First-principles data

With HSE06, we obtain for LiAgBa$_2$Te$_2$F$_2$ (No. 115) a calculated band gap of 2.9 eV.

Calculations on wurtzite zinc telluride (-0.8% biaxial strain in the (10-10) plane) with r²SCAN yield a hole mass (harmonic mean over directions) of 0.306 m_e, an energy relative to the unstrained cell of 1.167 meV/atom and a mean in-plane stress, positive in tension of -0.785 GPa. Measurements on unstrained ZnTe (phase not stated) find a hole mass of 0.6 m_e (directional geometric average mass).

Calculations on Mg$_2$La$_3$Sn (No. 65) (+1.2% uniaxial strain along [010]) with r²SCAN yield a volume of 31 Å³ per atom.

Calculations on Cu$_3$ScAl$_2$Se$_6$ (No. 5) with LDA yield a hole mass (harmonic mean over directions) of 0.552 m_e.

Calculations on cuprous aluminum tetrabromide (No. 82) with r2SCAN-L yield a volume of 29 Å³ per atom. As measured, CuAlBr4 (P-42c) has a volume of 29.04 Å³/atom (293 K, diffraction).

Calculations on Pb$_2$C (No. 225) with vdW-DF-cx yield a density of states within about 0.2 eV of the Fermi level of 0.136 states/eV per atom.

Calculations on LiAlS2 (I-42d) with r²SCAN yield an elastic Debye temperature of 420.9 K.

With HSEsol, we obtain for Cs$_2$SnCl$_4$I$_2$ (No. 139) a calculated smallest direct gap of 2.255 eV.

With HSE06, we obtain for MAX-phase V$_2$GaC a density of states within about 0.2 eV of the Fermi level of 0.421 states/eV per atom, a shear modulus (Hill average) of 140.3 GPa, a Young's modulus (Hill average) of 342.0 GPa, an elastic constant C11 of 377.3 GPa, an elastic constant C12 of 83.67 GPa and an elastic constant C13 of 139.4 GPa.

Calculations on CoNi$_2$Pd (No. 123) with PBEsol (remark: without LO-TO splitting) yield a highest zone-center phonon of 278 cm⁻¹.

With PBEsol, we obtain for WNi7 (P-6m2) (+1.5% uniaxial strain along [1-100]) a volume of 11 Å³ per atom.

With rev-vdW-DF2, we obtain for PbSrAsBr (No. 160) a formation energy of -1.2 eV per atom.